DFT results

When PaAu2Pb (Fm-3m) is calculated with r2SCAN, the density is 15.06 g/cm³, the energy above competing phases is 110 meV/atom, the cohesive energy is 4.34 eV/atom and the states at Fermi level is 0.62 per eV per atom.
We ran r2SCAN on Ir$_{6}$Sn$_{5}$B$_{2}$ (P-62m, hexagonal) and found that its density is 13.68 g/cm³, its energy above competing phases is -3 meV/atom, its cohesive energy is 5.80 eV/atom and its states at Fermi level is 0.19 per eV per atom.
When 10^18 cm⁻³ Zn-doped GaAs from growth at 650 °C and anion share 0.5 is calculated with r²SCAN (remark: in holes, at the solubility limit), the log10 of the doping limit per cm³ is 20.41.
When Bi$_{2}$ThO$_{5}$ (R-3m, rhombohedral) is calculated with r²SCAN+rVV10, the volume is 15 Å³/atom.
We ran G0W0@r²SCAN on YSb$_{2}$O$_{4}$Cl (P4/mmm, tetragonal) and found that its calculated band gap by G0W0 is 2.16 eV.
When LaSi$_{2}$P$_{2}$N$_{7}$ (Pmn2$_{1}$, orthorhombic) is calculated with HSE06, the calculated band gap is 5.1 eV.
We ran r2SCAN on K2NiF4-type Ca2SiO4 (I4/mmm) and found that its magnetic moment is 0.0 μB/atom.
We ran r2SCAN on the (001) surface of Ca$_{2}$LaMg$_{4}$Ge$_{4}$ (Immm, orthorhombic) and found that its surface energy is 0.8 J/m2.
We ran r²SCAN+rVV10 on the (101) surface of AgAlSeS (I2$_{1}$2$_{1}$2$_{1}$, orthorhombic) and found that its semilocal ionisation energy is 6.10 eV and its semilocal electron affinity is 4.01 eV.
We ran HSE (33% exact exchange) with PBEsol spin-orbit shift on 10^17.45 cm⁻³ As-doped ZnTe from growth at 530 °C and anion share 0.47 and found that its acceptor level is 0.0481 eV.
When fluorite-type barium dibromide is calculated with an estimate of Eu²⁺'s light (r²SCAN+U ΔSCF and a learned potential's force constants, scaled to measurement), the estimated energy of Eu²⁺'s 5d-4f emission is 3.14 eV.
We ran PBE on CsPt$_{5}$ (P6/mmm, hexagonal) and found that its volume is 20 Å³/atom.
We ran r2SCAN on BaRh$_{3}$Ge$_{2}$ (Imma, orthorhombic) and found that its volume is 18 Å³/atom.
When ordered Mg$_{0.8}$Hg$_{0.2}$Cl$_{2}$ (R-3m, rhombohedral) is calculated with G0W0@r²SCAN (with r²SCAN's spin-orbit coupling added), the calculated least direct gap by G0W0 with spin-orbit coupling is 4.66 eV and the calculated excess of the least direct gap over the band gap by G0W0 with spin-orbit coupling is 0.00 eV.
We ran r2SCAN on Li$_{2}$SrO$_{2}$ (P-3m1, trigonal) and found that its magnetic moment is 0.0 μB/atom.
When the (110) surface of Pb2Ti7SnO20 (Cmm2) (against: water) is calculated with r²SCAN+rVV10, the semilocal ionisation energy is 7.65 eV, the semilocal electron affinity is 6.09 eV, the margin for making hydrogen at pH 7 without a hybrid is -2.06 eV, the margin for making oxygen at pH 7 without a hybrid is 2.39 eV and the limiting margin for splitting neutral water without a hybrid is -2.06 eV.